| crystal | space group | theory | remark | result | measured |
|---|---|---|---|---|---|
| Tl2CuAsCl6 | #225 | r²SCAN | - | calculated least direct gap 1.81 eV; calculated band gap with spin-orbit coupling 0.69 eV | - |
| silver tellurate | #12 | HSE | - | calculated least direct gap 1.58 eV; calculated band gap with spin-orbit coupling 0.68 eV; calculated least direct gap with spin-orbit coupling 1.54 eV | - |
| Cs3RbAu2Sb2 | #6 | HSE | - | calculated least direct gap 1.63 eV; calculated band gap with spin-orbit coupling 1.46 eV; calculated least direct gap with spin-orbit coupling 1.58 eV | - |
| Cs2Rb3KH6 | #12 | HSE | - | calculated least direct gap 3.61 eV; calculated band gap with spin-orbit coupling 3.59 eV | - |
| K3CuO2 | #92 | HSE | - | calculated least direct gap 3.26 eV; calculated band gap with spin-orbit coupling 3.24 eV | - |
| Li3CuU2Se6 | #2 | HSE | - | calculated least direct gap 2.04 eV | - |
| Ca2PN3 | #64 | HSE | - | calculated least direct gap 3.94 eV; calculated band gap with spin-orbit coupling 3.90 eV | - |
| Na2Cu2F7 | #74 | HSE | - | calculated least direct gap 0.87 eV | - |
| Rh2Se3 | #167 | HSE | - | calculated least direct gap 0.65 eV; calculated band gap with spin-orbit coupling 0.24 eV; calculated least direct gap with spin-orbit coupling 0.58 eV | - |
| V4O7F5 | P1 | r²SCAN+U | - | calculated least direct gap 1.46 eV | - |
| RbPbPrBr6 | #163 | HSE | 4f levels left out | calculated least direct gap 4.94 eV | - |
| Cs3NaAg2H6 | #164 | HSE | - | calculated least direct gap 3.12 eV; calculated band gap with spin-orbit coupling 2.81 eV | - |
| LaCuF6 | #166 | r²SCAN | - | calculated least direct gap 2.19 eV | - |
| Np(SeO3)2 | P21/c | HSE | - | calculated least direct gap 3.51 eV | - |
| nickel tellurite | #62 | r²SCAN+U | - | calculated least direct gap 2.93 eV; calculated band gap with spin-orbit coupling 2.86 eV | - |
| C9H6AuClN3PS3 | #2 | HSE | - | calculated least direct gap 4.05 eV; calculated band gap with spin-orbit coupling 3.99 eV; calculated least direct gap with spin-orbit coupling 4.01 eV | - |
| layered perovskite Li2SrTa2O7 | #63 | HSE | - | calculated least direct gap 3.86 eV; calculated band gap with spin-orbit coupling 3.85 eV; calculated least direct gap with spin-orbit coupling 3.85 eV | optical gap 3.9 eV (roughly, at an unstated temperature, by diffuse reflectance, on a powder) |
| RbAgPbCl6 | #149 | r²SCAN+rVV10 | - | calculated least direct gap 0.75 eV; calculated band gap with spin-orbit coupling 0.70 eV | - |
| KCaPu2Br8 | #10 | HSE | - | calculated least direct gap 0.13 eV | - |
| Na2VBr4 | #65 | HSE | - | calculated least direct gap 3.93 eV | - |
| Rb2PtI2Br4 | #139 | HSE | - | calculated least direct gap 1.54 eV; calculated band gap with spin-orbit coupling 1.21 eV; calculated least direct gap with spin-orbit coupling 1.55 eV | - |
| Rb5H4Cl | #71 | HSE | - | calculated least direct gap 4.24 eV; calculated band gap with spin-orbit coupling 4.19 eV | - |
| NaIBr3 | #2 | r²SCAN+rVV10 | - | calculated least direct gap 1.90 eV; calculated band gap with spin-orbit coupling 1.74 eV | - |
| zinc indium sulfide | #121 | HSE | - | calculated least direct gap 2.53 eV; calculated band gap with spin-orbit coupling 2.51 eV | ZnIn2S4 (hexagonal, P63mc): band gap 2.4 eV (powder, UV-vis diffuse reflectance); ZnIn2S4 (phase not stated): band gap 2.2 eV |